According to r2SCAN+SOC, HfMg₂Rh₄Zr [P4/mmm, tetragonal] has a density of states within about 0.4 eV of the Fermi energy of 0.281 states/eV per atom.
According to PBEsol+DMFT, a LaOSe₂V(010) slab [C2/m, monoclinic] (3.9 Å thick film) has a maximum PM-phase persistent d-shell moment of 2.061 μB and a maximum short-time (τ = 0) d-shell moment of 2.427 μB.
According to r2SCAN, a Cu₂PdY₄Zn(11-20) slab [R-3m, rhombohedral] (4.9 Å thick film) has a density of states within about 0.2 eV of the Fermi energy of 0.962 states/eV per atom.
At the PET-OMAD-S (machine-learned potential) level, MoNbTi [P3m1, trigonal] shows a volume per atom of 16.2 A^3/atom.
According to PBEsol, a Ni₅PPt₆(010) slab [Immm, orthorhombic] (10.4 Å thick film) has a surface energy of 2.50 J m-2.
According to MS0, a (11-20)-oriented film of AlGaZn₂Zr₂ (thickness ≈ 8 Å, In substituted for the outermost Al) has a work function φ of 4.48 eV.
At the r2SCAN level, a neutral Pt vacancy (next to 4 Au, 4 Pt and 4 Zn) in Pt3AuZn2 [P4/mmm] (24-atom cell, from the pure elements) shows a formation energy E_f of 0.80 eV.
At the SevenNet-l3i5 (machine-learned potential) level, Au7Ag2 [P-31m] shows a formation energy of -0.03 eV/atom.
According to r2SCAN+rVV10+SOC, Zn substituting for Al (next to 8 Al and 4 Nb) in Ti2NbAl5 [I4/mmm] (1 in 25) has a substitution energy E_sub of 0.12 eV.
According to LDA, disilicon dinitride oxide [Cmc2₁, orthorhombic] has a volume per atom of 11.7 A^3/atom. Experiment gives Si2N2O (Cmc21) a volume of 11.82 Å³/atom (diffraction).
According to HSE06, MgVO2 [C2/m] has a calculated largest energy gap near the Fermi level of 2.909 eV, a calculated energy gap between occupied and unoccupied states of 2.909 eV and a highest spin magnetic moment among all atomic sites of 2.345 μB.
According to HSE06, Ni substituting for Li in LiCaSb [Pnma] (1 in 8) (remark: doubtful) has a calculated largest energy gap near the Fermi level of 0.869 eV and a cell spin magnetic moment of 1 μB.
At the r2SCAN level, a Be_Al center in AlCTa₂ MAX phase [P6₃/mmc, hexagonal] (25% Be-doped) shows a density of states within about 0.4 eV of the Fermi energy of 0.340 states/eV per atom.
At the HSE06 level, an As_O center (3-fold site) in orthorhombic lanthanum indate [Pnma, orthorhombic] (on 1 of 24 sublattice sites) (remark: doubtful) shows a calculated largest energy gap near the Fermi level of 1.369 eV.
At the PBEsol level, a neutral Ti-on-Pd antisite in Ti3CoPd2 [P4/mmm] (24-atom cell) (remark: doubtful) shows a cell spin magnetic moment of 0.000 μB.
According to LDA, Hf substituting for Sc in ScNi2In [Fm-3m] (1 in 8) has a density of states within about 0.4 eV of the Fermi energy of 0.673 states/eV per atom.
According to r2SCAN, a Br_Cl center (site 2 of 2) in CaCl₆Na₂Pb [R3, rhombohedral] (on 1 of 18 sublattice sites) has a calculated largest energy gap near the Fermi level of 4.768 eV and a calculated energy gap between occupied and unoccupied states of 4.768 eV.
At the PBEsol level, Co₂Fe₉Mo₃ [Amm2, orthorhombic] shows a volume per atom of 11.8 A^3/atom.
At the r2SCAN+SOC level, the (10-10) surface of Ca2RhZn3 [P63/mmc] (9.2 Å film) (remark: doubtful: it includes the strain energy of another functional's geometry) shows a surface energy of 0.79 J m-2.
According to HSE06, a TaZn₄Zr₅(110) slab [P4/mmm, tetragonal] (7.1 Å thick film) (remark: doubtful: it includes the strain energy of another functional's geometry) has a surface energy of 1.88 J m-2.
According to HSE06, a sodium bismuthide(10-10) slab [P-3c1, trigonal] (13.5 Å thick film) has a calculated direct band gap of 0.282 eV. Experiment gives Na3Bi (6-layer polytype, P63/mmc) a band gap of 0.07 eV (film, 3 layers, 4.5 K, scanning tunnelling spectroscopy).
At the PBEsol level, the (010) surface of Cd3S2Te [Fdd2] (12.8 Å film) shows a surface energy of 0.31 J m-2.
According to HSE06, an Oᵢ⁰ center in In₂PtSc [C2/m, monoclinic] (32-atom supercell, referenced to the pure elements) (remark: doubtful: it includes the strain energy of another functional's geometry) has a formation energy E_f of -2.24 eV.
According to mBEEF, Re₂SSeTe₂ [P-1, triclinic] has a hole effective mass (harmonic mean over directions) of 0.619 m0.
According to PBEsol, AgMn₂Pt [F222, orthorhombic] has a net magnetization of 1.99 μB per atom.
According to DD-PBE0, B-vanadium(V) oxide [C2/c, monoclinic] has a calculated largest energy gap near the Fermi level of 2.349 eV and a calculated energy gap between occupied and unoccupied states of 2.349 eV. In experiments on V2O5 (layered bulk V2O5, Pmmn), the optical gap is 2.35 eV (optical measurement from earlier literature).
According to SCAN+rVV10, Ni2SiO4 [Fd-3m] has a highest spin magnetic moment among all atomic sites of 1.673 μB. Measurements on Ni2SiO4 (Pnma) find an ordered moment of 2.08 μB (for Ni, the larger of two sites' moments, at 2 K, by neutron diffraction, on a powder).
According to HSE06, a Ti_Sb center in Cs₂HSbSn [P-1, triclinic] (on 1 of 6 sublattice sites) has a calculated largest energy gap near the Fermi level of 0.706 eV, a calculated energy gap between occupied and unoccupied states of 0.706 eV, a cell spin magnetic moment of 3 μB and a highest spin magnetic moment among all atomic sites of 1.877 μB.
According to PBEsol, Al₃Fe₁₂Ga [Imm2, orthorhombic] has a volume per atom of 11.6 A^3/atom.
At the PBEsol level, Be₂CdHgTe₄ [I-42m, tetragonal] shows an elastic stiffness coefficient c33 of 75.42 GPa, an elastic stiffness coefficient c44 of 29.55 GPa, a highest phonon frequency at q = 0 for the cell used in the calculation of 444.6 cm^-1, an excess enthalpy over a mechanical mixture of I-42m CdHg₃Te₄ and I-42m CdBe₃Te₄ of 30.18 meV per atom, a Poisson's ratio (Hill) of 0.305 and a longitudinal acoustic velocity (polycrystalline average) of 3.563 km/s.
At the PBEsol level, a holmium orthoarsenate(110) slab [I4₁/amd, tetragonal] (7.5 Å thick film) shows an avg. NN distance r_NN of 1.795 Å, a vertical distance between the film's topmost and bottommost nuclei of 6.913 Å and a separation of the closest pair of atoms of 1.694 Å.
At the r2SCAN level, an AuScSn(10-10) slab [P6₃mc, hexagonal] (11.8 Å thick film) shows a work function φ of 4.60 eV.